hybrid DFT (HSE06) gives ordered Ba₀.₅Sr₀.₅TiO₃ [P4/mmm] (ε_[100] = +2.4%, uniaxial) a calculated smallest direct gap of 3.240 eV. In experiments on Ba0.5Sr0.5TiO3 (alloy, Pm-3m), the smallest direct gap is 3.96 eV (film, optical transmittance).
GW (G0W0@PBE) predicts that ordered Si₀.₈₇₅Ge₀.₁₂₅ [P4̄3m] has a calculated smallest direct gap of 0.904 eV.
hybrid DFT (HSE06) gives GaN a calculated smallest direct gap of 2.972 eV. When it is measured, the band gap is 3.4 eV (2H).
revPBE predicts that a two-dimensional crystal of MoSe₂ (biaxially strained in plane by -1%) has a calculated smallest direct gap of 1.455 eV.
hybrid DFT (HSE06) gives ordered Hf₀.₂₅Zr₀.₂₅Ti₀.₅O₂ [Cm] (ε_[010] = -1%, uniaxial) a calculated smallest direct gap of 5.142 eV.
DFT (PBEsol) gives ordered Ge₀.₂₅Si₀.₇₅O₂ [C2] (ε_biax = -2% in the (001) plane) a calculated smallest direct gap of 4.625 eV.
DFT-LDA predicts that Ca2CdSnCl8 [P4mm] (at 4.5 GPa) has a calculated smallest direct gap of 1.842 eV.
DFT (PBE) predicts that ordered Ge₀.₃₇₅Si₀.₆₂₅ [P3m1] ((0001) biaxial strain, ε_∥ = -3%, ε_⊥ = 0) (remark: doubtful: the gap is so narrow that the bands may be crossed or inverted) has a calculated smallest direct gap of 0.756 eV.
DFT (PBEsol) gives C₅SiN₈ [I4̄] a calculated smallest direct gap of 3.123 eV.
RPBE gives SiO₂ [C2] a calculated smallest direct gap of 5.728 eV. Measurements on SiO2 (P42/mnm) find an optical gap of 8.75 eV (single crystal, 290 K, optical absorption threshold).
DFT (PBE) gives hexagonal CdS a calculated smallest direct gap of 1.100 eV. When it is measured, the band gap is 2.42 eV.
HSE06@PBE gives ZrGeSi₂O₈ [C2/m] (ε_biax = +1.6% in the (001) plane) a calculated smallest direct gap of 5.037 eV.